GGA-PBEsol run on SrGa2Ge2O8 (No. 15), compare: structure finished: GGA-PBEsol bandgap Eg = 3.23 eV
GGA-PBEsol run on Nb4CoSi (P4/mcc), compare: mixture finished: GGA-PBEsol bandgap Eg = 0.00 eV [expt.: band gap = 0 eV (a metal, no gap)]
GGA-PBEsol run on V5P3N (No. 193), compare: mixture finished: GGA-PBEsol bandgap Eg = 0.00 eV
GGA-PBEsol run on Zr5Al2C3 (R-3m), compare: mixture finished: GGA-PBEsol bandgap Eg = 0.00 eV
GGA-PBEsol run on Y2C electride (R-3m), compare: elements finished: GGA-PBEsol bandgap Eg = 0.00 eV [expt.: band gap = 0 eV (metallic, no gap)]
GGA-PBEsol run on Pd3Pb (No. 221), compare: elements finished: GGA-PBEsol bandgap Eg = 0.00 eV
GGA-PBEsol run on Ti5VC6 (No. 12), compare: elements finished: GGA-PBEsol bandgap Eg = 0.00 eV